DFT results

We ran DFT-PBEsol on Cd4ZnSeTe4 [Cm, No. 8] and found that its elastic Debye temperature is 175.0 K and its hole mass (harmonic mean over directions) is 0.145 m_e.
When NaSbSe2 [R-3m] is calculated with HSEsol, the volume is 25.1 Å³/atom.
When Ta2Au3 intermetallic [I4/mmm, No. 139] (ε = +2% along [100], all other strain components zero) is calculated with PET-OMAD-S (machine-learned potential), the energy relative to the unstrained cell is 4.958 meV/atom and the uniaxial stress, positive in tension is 4.711 GPa.
When the titanium molybdenum tantalum sulfide TiMo2TaS8 [P-6m2, No. 187] is calculated with r²SCAN+rVV10, the lattice constant a is 3.252 Å, the lattice constant c is 24.59 Å, the density is 4.993 g/cm³ and the mean distance to the nearest neighbour is 2.427 Å.
When α-Ti [P63/mmc] is calculated with DFT-r2SCAN, the volume is 17.3 Å³/atom. As measured, it has a volume of 17.66 Å³/atom (diffraction).
When MnAu5 [Cmmm] is calculated with PET-OMat-S (machine-learned potential) (remark: without LO-TO splitting), the highest zone-center phonon is 158 cm-1.
We ran SCAN on the calcium lead oxide CaPb2O5 [P-1, No. 2] and found that its onset of strong absorption (10 per μm) is 2.004 eV, its reflectance at 589 nm is 20.01 %, its refractive index at 589 nm is 2.493, its extinction coefficient at 589 nm is 0.516, its refractive index at 193 nm is 1.791 and its extinction coefficient at 193 nm is 0.682.
We ran DFT-r2SCAN on Cs3RbLi2BiAs [P3m1, No. 156] and found that its volume is 41.1 Å³/atom.
We ran DFT-r2SCAN on Mn3Co3Pt2Ni2 intermetallic [P4mm, No. 99] and found that its theoretical band gap is 0.00 eV.
We ran r²SCAN+D3(BJ) on Hf2SSe3 [P3m1] and found that its hole mass (harmonic mean over directions) is 0.281 m_e.
We ran PET-OMat-S (machine-learned potential) on Ba2Ge2AsP3 [C2, No. 5] (-1.6% [001] uniaxial strain) and found that its energy relative to the unstrained cell is 1.532 meV/atom and its uniaxial stress, positive in tension is -1.121 GPa.
We ran MS1 on Sr2ErPt4Si3 [P-4m2] (on the lattice of Sr2ErPt4Ga3) and found that its magnetic moment is 0.30 μB/atom.